First-principles data

Q: What does WC give for Ni6SbS2 in I4mm, #107?
A: The volume is 13.1 Å³ per atom.

Q: What does optB88-vdW give for MoSnS4 in P-6m2, #187?
A: The volume is 20.5 Å³ per atom.

Task: estimate the r2SCAN+rVV10 result for Ge8SSe7 in Pm, #6.
Answer: volume 23.4 Å³ per atom

Q: What does r2SCAN meta-GGA give for In3AsSb2 in I-4m2?
A: The volume is 32.9 Å³ per atom.

Task: estimate the DFT-LDA result for ScCuO2 in P-6m2, #187.
Answer: volume 11.6 Å³ per atom
As measured, ScCuO2 (P63/mmc) has a volume of 12.79 Å³/atom (250 K, diffraction).

Task: estimate the DFT-LDA result for Si4C3Ge in P3m1.
Answer: volume 12.7 Å³ per atom

Q: What does DFT (PBE) give for Cd2SSe in R-3m, #166?
A: The volume is 22.1 Å³ per atom.

Q: What does rigid-ion Morse (force field) give for Si3GeO8 in Cmmm, #65?
A: The volume is 8.6 Å³ per atom.

Q: What does MACE-MPA-0 (machine-learned potential) give for CsTe2O6 in Fd-3m, #227?
A: The volume is 16.4 Å³ per atom.
As measured, it has a volume of 15.27 Å³/atom (233 K, diffraction).

Q: What does DFT (PBEsol) give for HfZrSi2O8 in Pmm2 (at 7.5 GPa)?
A: The volume is 9.6 Å³ per atom.

Q: What does DFT-LDA give for rocksalt PbTe in Fm-3m, #225 (-1.2% uniaxial strain along [001])?
A: The volume is 32.2 Å³ per atom.
In experiments on unstrained PbTe (Fm-3m), the volume is 33.36 Å³/atom (120 K, diffraction).

Q: What does DFT (PBEsol) give for MoTiN2 in R-3m, #166?
A: The volume is 9.6 Å³ per atom.

Task: estimate the rVV10 result for In4S3Te3 in C2/m, #12 (+1% biaxial strain in the (100) plane).
Answer: volume 28.8 Å³ per atom

Q: What does WC give for cubic TiLaO3 in Pm-3m, #221 (+1.2% biaxial strain in the (001) plane)?
A: The volume is 12.2 Å³ per atom.
Measurements on unstrained TiLaO3 (Pm-3m) find a volume of 12.05 Å³/atom (diffraction).

Task: estimate the MACE-MPA-0+D3(BJ) (machine-learned potential) result for In4NP3 in R3m, #160.
Answer: volume 23.1 Å³ per atom

Q: What does DFT (PBEsol) give for Cd2V2O7 in Fd-3m?
A: The volume is 11.1 Å³ per atom.
When Cd2V2O7 (P-1) is measured, the volume is 12.79 Å³/atom (296 K, diffraction).

Task: estimate the DFT (PBE) result for Ni4Mn2SmGe4 in I-42m, #121.
Answer: volume 16.0 Å³ per atom

Task: estimate the MACE-MPA-0 (machine-learned potential) result for RuCo3Si4 in R3 (+1% biaxial strain in the (0001) plane).
Answer: volume 11.6 Å³ per atom

Task: estimate the DFT (PBEsol) result for Sn3WO8 in Pmmm, #47 (+0.5% biaxial strain in the (100) plane).
Answer: volume 12.3 Å³ per atom

Q: What does PET-MAD-S 1.6 (machine-learned potential) give for PbSiGe2 in P3m1, #156?
A: The volume is 26.4 Å³ per atom.

Task: estimate the DFT (PBEsol) result for SnZrSr2O6 in P4/mmm, #123.
Answer: volume 13.8 Å³ per atom

Task: estimate the r2SCAN+rVV10 result for 1T-HfSe2.
Answer: volume 25.2 Å³ per atom

Task: estimate the DFT (PBE) result for Pb7S4Se3 in R-3m, #166 (-1% uniaxial strain along [11-20]).
Answer: volume 28.2 Å³ per atom

Task: estimate the r2SCAN meta-GGA result for RbOH in Cmcm, #63.
Answer: volume 16.8 Å³ per atom

Q: What does DFT (PBEsol) give for half-Heusler ErNiSb in F-43m (-2.25% biaxial strain in the (001) plane)?
A: The volume is 19.7 Å³ per atom.
As measured, unstrained ErNiSb (F-43m) has a volume of 20.55 Å³/atom (diffraction).

Q: What does DFT (PBE) give for Ti in Fm-3m, #225?
A: The volume is 17.3 Å³ per atom.
Experiment gives Ti (P63/mmc) a volume of 17.64 Å³/atom (diffraction).

Q: What does PET-OMat-S (machine-learned potential) give for Cr2SrBaO6 in Fm-3m, #225 (+3% biaxial strain in the (001) plane)?
A: The volume is 12.5 Å³ per atom.

Task: estimate the DFT (PBE) result for Mn2Ca2SiGe3 in Immm, #71.
Answer: volume 19.7 Å³ per atom

Task: estimate the PET-OMat-S+D3(BJ) (machine-learned potential) result for Ga2InSb3 in P6_3mc, #186.
Answer: volume 30.9 Å³ per atom

Q: What does DFT (PBE) give for VInAg2O5 in P4mm, #99?
A: The volume is 13.9 Å³ per atom.

Q: What does revPBE give for IrNi3Ge2Si2 in Pm (+2% biaxial strain in the (001) plane)?
A: The volume is 14.1 Å³ per atom.

Task: estimate the r2SCAN meta-GGA result for CV2 in P-3m1.
Answer: volume 10.8 Å³ per atom
As measured, CV2 (Pbcn) has a volume of 10.99 Å³/atom (diffraction).